{"compound": "monoclinic RbKAuSb", "space_group": "P21/m, #11", "system": "on the lattice of RbKAuAs", "method": "DD-RSH-CAM", "calculated lowest direct bandgap [eV]": 1.889}
{"compound": "cubic boron monophosphide", "method": "HSE06", "calculated band gap [eV]": 2.0, "measured": "band gap 2.0 eV (300 K)"}
{"compound": "HfWCu", "space_group": "P4/nmm", "method": "PET-MAD-S 1.6 (machine-learned potential)", "elastic stiffness constant C44 [GPa]": 78.31, "VRH Poisson's ratio": 0.293, "isotropic aggregate V_P [km s⁻¹]": 4.259, "polycrystalline transverse sound velocity [km s⁻¹]": 2.306, "elastic-constant Debye temperature T_D [K]": 303.0}
{"compound": "rhombohedral In4C3", "space_group": "R-3m, #166", "method": "MACE-MPA-0 (machine-learned potential)", "formation energy from the elements [eV atom⁻¹]": 1.0}
{"compound": "SrPtAuZn", "space_group": "R3m", "system": "on the lattice of SrPtCuZn", "method": "PBEsol", "lowest zone-center optical phonon frequency (negative if imaginary) [cm^-1]": 77.96}
{"compound": "orthorhombic Si5C3", "space_group": "Amm2, #38", "system": "at 12 GPa", "method": "PBEsol", "mean atomic volume [Å³ per atom]": 11}
{"compound": "rhombohedral barium metatitanate", "system": "+2% biaxial strain in the (10-10) plane", "method": "PBEsol", "calculated band gap [eV]": 2.3, "measured": "unstrained BaTiO3 (perovskite, P4mm): band gap 3.3 eV (approximate)"}
{"compound": "trigonal VNbMo4", "space_group": "P-3m1, #164", "method": "PBEsol", "modulus of rigidity (Hill average) [GPa]": 102.5, "Hill Young's modulus E_H [GPa]": 270.7, "elastic stiffness constant C11 [GPa]": 387.6, "elastic stiffness constant C12 [GPa]": 171.8, "elastic stiffness constant C13 [GPa]": 197.3, "elastic stiffness constant C33 [GPa]": 348.0}
{"compound": "anti-CdI2-type dititanium monoxide", "system": "-2% uniaxial strain along [1-100]", "method": "HSE06", "lowest zone-center optical phonon frequency (negative if imaginary) [cm^-1]": 183.8}
{"compound": "tetragonal YCoAl5", "space_group": "P4/mmm, #123", "method": "HSE06", "formation energy from the elements [eV atom⁻¹]": -0.4}
{"compound": "monoclinic Cu10InSn", "space_group": "C2/m, #12", "system": "-1.6% biaxial strain in the (010) plane", "method": "PBEsol", "D(E) averaged from about 0.4 eV below to about 0.4 eV above E_F [states/eV per atom]": 0.280, "energy relative to the unstrained structure [meV per atom]": 4.059, "average in-plane normal stress (+ tensile, − compressive) [GPa]": -2.830}
{"compound": "TiAl3-type Pd3In", "system": "+2% biaxial strain in the (110) plane", "method": "r2SCAN+SOC", "mean atomic volume [Å³ per atom]": 16}